DFT results

crystal  symmetry  case  experiment  functional  remark  result
Ti4Ga2GeC  P-6m2  2 + 2 superlattice  -  DFT-PBEsol  -  volume 14.8 Å³ per atom
Cs2Cd2SbBi  P4mm, No. 99  -  -  DFT-r2SCAN  -  calculated band gap 0.00 eV
Sb3TeS  P2/m  1 + 1 superlattice  -  SCAN  -  density of states within about 0.4 eV of the Fermi level 0.414 states/eV per atom
Ni2Zn2Ge  P-3m1, No. 164  -  -  HSE12s  -  density of states within about 0.4 eV of the Fermi level 0.338 states/eV per atom
CsAlAsH  P3m1  -  -  DFT (LDA)  -  mean electron mass 0.21 electron masses
Co2Ni  Pnma, No. 62  -  -  EAM (force field)  -  volume 11.1 Å³ per atom
BaSrAu2As2  P-3m1, No. 164  1 + 1 superlattice  -  RPA@r²SCAN  -  energy of formation -1.01 eV per atom
ordered Hf0.5Ti0.5Nb2  Amm2, No. 38  1 + 1 superlattice  -  HISS  -  volume 18.5 Å³ per atom
CaCoAuSiGe  Imm2, No. 44  3 + 3 superlattice  -  DFT-PBEsol  -  volume 17.1 Å³ per atom
ZrTaC2  R-3m, No. 166  1 + 1 superlattice  -  DFT-PBEsol  -  elastic Debye temperature 645.8 K
ZrNbFe  P4/mmm, No. 123  1 + 1 superlattice  -  DFT-PBEsol  -  density of states within about 0.4 eV of the Fermi level 0.862 states/eV per atom; spin polarisation near the Fermi level 3.00 %; largest spin moment on one atom 1.039 μB; magnetocrystalline anisotropy (positive for an easy axis) -0.006 meV/atom; magnetocrystalline anisotropy per volume (positive for an easy axis) -0.056 MJ/m³; orbital moment of the most magnetic element 0.012 μB
Co3Pt  I4/mmm, No. 139  -  -  DFT (LDA)  -  energy of formation -0.02 eV per atom
ZrNbAl  P4/nmm, No. 129  -  -  DFT (LDA)  doubtful: it includes the strain energy of another functional's geometry  energy of formation -0.27 eV per atom
HfRh2AsP  P3m1  1 + 1 superlattice  -  MVS  -  density of states within about 0.4 eV of the Fermi level 0.495 states/eV per atom
LaFI2  -  2D sheet  -  HSE06+D3  -  ionization potential 7.17 eV
CoPdMnNi  R3m, No. 160  1 + 1 superlattice  -  DFT-r2SCAN  -  calculated band gap 0.00 eV
CsRb3Pt2Bi2Sb2  Amm2  1 + 1 superlattice  -  DFT-PBEsol  -  mean electron mass 0.15 electron masses
BaPt2Ag2Au  Cccm  -  -  DFT-HSE06  -  density of states within about 0.4 eV of the Fermi level 0.239 states/eV per atom
elemental silicon (Si)  P43212, No. 96  -  Si (Fd-3m): volume 20.02 Å³/atom (298 K, diffraction)  vdW-DF3-opt1  -  volume 18.2 Å³ per atom
Sr2MnZnO2SeS  P3m1, No. 156  2 + 2 superlattice  -  N12-SX  doubtful: the result may have an error that comes from the set-up or the analysis  onset of strong absorption (10 per μm) 4.370 eV
Nb2Ir2SiGe  P-6m2  -  -  DFT-r2SCAN  -  volume 15.1 Å³ per atom
PdPt2NiSiGe  P3m1, No. 156  1 + 1 superlattice  -  MS2  -  calculated band gap 0.00 eV
Mo3WTe2S2Se4  Pm, No. 6  2 + 2 superlattice  -  HSE06+D3  -  density 7.361 g/cm³; mean distance to the nearest neighbour 2.498 Å; lattice constant a 5.670 Å; lattice constant b 3.283 Å; lattice constant c 13.41 Å; β of the conventional cell 90.01 °
CdZn2SeTe2  C222, No. 21  -  -  PET-OMat-S (machine-learned potential)  -  energy of formation -0.38 eV per atom
Zr3Ta3Al2  R32, No. 155  -  -  DFT-r2SCAN  -  calculated band gap 0.00 eV
Rb4CuAgP2  C2/m, No. 12  1 + 1 superlattice  -  DFT-HSE06  -  density 3.860 g/cm³; mean distance to the nearest neighbour 2.907 Å; lattice constant a 7.741 Å; lattice constant b 10.40 Å; lattice constant c 6.149 Å; β of the conventional cell 91.16 °
CoRhIn4  Pmmm, No. 47  1 + 1 superlattice  -  DFT-r2SCAN  -  density 8.486 g/cm³; mean distance to the nearest neighbour 2.676 Å; lattice constant a 2.964 Å; lattice constant b 4.537 Å; lattice constant c 9.038 Å; mean distance from Rh to its 10 nearest neighbours 2.781 Å
Pt5Cd  Cmmm, No. 65  -  -  DFT-PBEsol  -  energy of formation -0.12 eV per atom
MnPtSe2S2  P2/m, No. 10  4 + 4 superlattice  -  r²SCAN+rVV10  -  largest spin moment on one atom 3.324 μB
Sr2Y2O4IBr  P4mm, No. 99  2 + 2 superlattice  -  DFT-PBEsol  -  energy of formation -2.93 eV per atom
PrFeGe3  I4mm  -  -  DFT-r2SCAN  -  density of states within about 0.4 eV of the Fermi level 0.743 states/eV per atom; spin polarisation near the Fermi level 23.67 %; largest spin moment on one atom 1.852 μB
MgAu2Al  P63/mmc, No. 194  -  -  optB88-vdW  doubtful: it includes the strain energy of another functional's geometry  energy of formation -0.55 eV per atom